First-principles data

crystal & symmetry & system & method & remark & result & experiment \\
\hline
CoAsS4 & C2/m & - & hybrid DFT (HSE06) & - & calculated lowest direct bandgap 1.146 eV & - \\
ordered HfS$_{0.5}$Se$_{1.5}$ & P$\bar{1}$ & - & rVV10 & without LO-TO splitting & highest optical phonon frequency at Γ 286 cm^-1 & - \\
ordered BaSe$_{0.75}$Te$_{0.25}$ & Pmmm & - & hybrid DFT (HSE06) & - & calculated E$_{g}$ 2.58 eV & - \\
PtAgCu & I4mm & - & hybrid DFT (HSE06) & - & average DOS within approximately ±0.2 eV of the Fermi level 0.269 states/eV per atom & - \\
baddeleyite-type TaNO & - & biaxially strained by -1% in the (001) plane & PET-MAD-S 1.6 (machine-learned potential) & - & strain energy 3.983 meV per atom; mean in-plane stress (negative in compression) -5.955 GPa & - \\
Nb$_{2}$V$_{3}$Fe & R$\bar{3}$m & biaxially strained by +3% in the (0001) plane & DFT (r2SCAN) & - & lowest optical phonon frequency at Γ (imaginary shown as negative) 118.3 cm^-1 & - \\
MgCd & P4/mmm & - & DFT-PBEsol & - & volume 20.6 Å³ per atom & MgCd (Pmma): volume = 21.31 Å³/atom (diffraction) \\
PdPt2Al3 & P4/mmm & - & WC & - & volume 14.4 Å³ per atom & - \\
ordered Ga$_{0.875}$Al$_{0.125}$ & P$\bar{6}$m2 & - & PET-MAD-S 1.6 (machine-learned potential) & - & volume 17.3 Å³ per atom & - \\
LaTeF & P6$_{3}$/mmc & - & PET-MAD-S 1.6 (machine-learned potential) & - & lowest optical phonon frequency at Γ (imaginary shown as negative) 69.80 cm^-1; lattice thermal conductivity at room temperature, averaged over x, y and z 4.536 W/(m K); phonon thermal conductivity κ$_{ph}$ in the plane normal to c at room temperature 4.561 W/(m K); c-axis lattice thermal conductivity at room temperature 4.484 W/(m K); average lattice thermal conductivity of the isotopically pure crystal at room temperature 4.625 W/(m K) & - \\
WMo$_{3}$SSe$_{7}$ & P3m1 & at 1.5 GPa & HSE06+D3(BJ) & - & volume 18.2 Å³ per atom & - \\
ordered InP$_{0.8}$Sb$_{0.2}$ & Imm2 & biaxially strained by -2.4% in the (100) plane & DFT-PBEsol & - & lowest optical phonon frequency at Γ (imaginary shown as negative) 36.31 cm^-1 & - \\